First-principles data

GGA-PBEsol predicts that α-GeTe (R3m) has an atomic volume of 26 Å3/atom. Experimentally, GeTe (Fm-3m) has a volume of 27.16 Å³/atom (diffraction).
PBE+U predicts that monoclinic Al2Cr2Na2O7 (Cc, #9) has an atomic volume of 14 Å3/atom.
PET-OMat-S (machine-learned potential) gives hexagonal V3Ge (P6_3/mmc, #194) an atomic volume of 14 Å3/atom. Measurements on V3Ge (Pm-3n) find a volume of 13.55 Å³/atom (diffraction).
GGA-PBEsol predicts that hexagonal Ir2Si (P6_3/mmc, #194) (pressurized to 10 GPa) has an atomic volume of 13 Å3/atom.
revPBE gives L12 Fe3Pd (Pm-3m) an atomic volume of 13 Å3/atom. In the lab, it shows a volume of 13.91 Å³/atom (diffraction).
MACE-MPA-0 (machine-learned potential) gives TaSbO5 (Pmma) an atomic volume of 14 Å3/atom.
SevenNet-l3i5 (machine-learned potential) predicts that 8H-ZnS (P63mc) (-2% biaxial strain in the (0001) plane) has an atomic volume of 20 Å3/atom. When unstrained ZnS (8-layer polytype, P63mc) is measured, the volume is 19.71 Å³/atom (diffraction).
GGA-PBE gives cubic metallic silver (Ag) (Fm-3m, #225) an atomic volume of 18 Å3/atom. In experiments on Ag (Fm-3m), the volume is 16.87 Å³/atom (diffraction).
GGA-PBE gives La2V2O9 (C2/m) an atomic volume of 14 Å3/atom.
GGA-PBEsol predicts that tetragonal Ga2CdPdNa (P4/nmm, #129) has an atomic volume of 21 Å3/atom.
GGA-PBEsol gives Sc3In3AlN7 (Cm) (+2% biaxial strain in the (001) plane) an atomic volume of 12 Å3/atom.
revPBE predicts that tetragonal lead(II) titanate (P4mm, #99) (-0.8% strain applied along the [001] axis) has an atomic volume of 15 Å3/atom. Experiment gives unstrained PbTiO3 (P4mm) a volume of 12.66 Å³/atom (90 K, diffraction).
GGA-PBEsol gives monoclinic Al3InSn2O8 (Cm, #8) an atomic volume of 13 Å3/atom.
PET-OMat-S (machine-learned potential) predicts that trigonal copper thiogallate (CuGaS2) (P3m1, #156) (+2% equibiaxial strain in (0001)) has an atomic volume of 20 Å3/atom. Experimentally, unstrained CuGaS2 (I-42d) has a volume of 18.75 Å³/atom (diffraction).
SCAN predicts that orthorhombic SnHfO4 (Pmn2_1, #31) (pressurized to 20 GPa) has an atomic volume of 11 Å3/atom.
MACE-MPA-0 (machine-learned potential) gives tetragonal Sn2Ag3Ni3 (P4mm, #99) (pressurized to 6 GPa) an atomic volume of 15 Å3/atom.
Stillinger-Weber (force field) predicts that HgZn7Te8 (Pm) (-1.5% biaxial strain in the (010) plane) has an atomic volume of 29 Å3/atom.
PET-OMat-S (machine-learned potential) predicts that hexagonal Pb2La (P6/mmm, #191) has an atomic volume of 32 Å3/atom.
GGA-PBE predicts that orthorhombic SnCu6Ge (Pmm2, #25) has an atomic volume of 14 Å3/atom.
PET-OMat-S (machine-learned potential) predicts that monoclinic NiPdPt2Si4 (Pm, #6) (+2% equibiaxial strain in (001)) has an atomic volume of 15 Å3/atom.
optB88-vdW predicts that trigonal MoSSe (P-3m1, #164) has an atomic volume of 20 Å3/atom.
GGA-PBEsol predicts that monoclinic NbTaN (Cm, #8) (-1.6% equibiaxial strain in (001)) has an atomic volume of 13 Å3/atom.
PET-OMat-S (machine-learned potential) predicts that TiNi15Al4 (P4/mmm) (-0.75% biaxial strain in the (110) plane) has an atomic volume of 11 Å3/atom.
PET-MAD-S 1.6 (machine-learned potential) gives Zn2SSe (P3m1) an atomic volume of 21 Å3/atom.
r2SCAN meta-GGA gives dhcp aluminium (P6_3/mmc, #194) an atomic volume of 16 Å3/atom. In experiments on Al (Fm-3m), the volume is 16.60 Å³/atom (diffraction).
PET-OMat-S (machine-learned potential) gives tetragonal Os2LuSi2 (I4/mmm, #139) (-3% equibiaxial strain in (100)) an atomic volume of 16 Å3/atom.
GGA-PBEsol gives trigonal ZrVCN (P3m1, #156) an atomic volume of 11 Å3/atom.
GGA-PBE gives half-Heusler CuMgSb (F-43m, #216) an atomic volume of 20 Å3/atom. In experiments on it, the volume is 19.55 Å³/atom (diffraction).
GGA-PBE predicts that tetragonal RuMoN (I-4m2, #119) has an atomic volume of 12 Å3/atom.
AM05 predicts that trigonal TaSi2CGe2 (P3m1, #156) has an atomic volume of 15 Å3/atom.
PW91 gives orthorhombic AlInPAs (Pmm2, #25) (-0.75% equibiaxial strain in (001)) an atomic volume of 25 Å3/atom.
AM05 predicts that orthorhombic GeSc2SeTe3 (Imm2, #44) (pressurized to 3 GPa) has an atomic volume of 26 Å3/atom.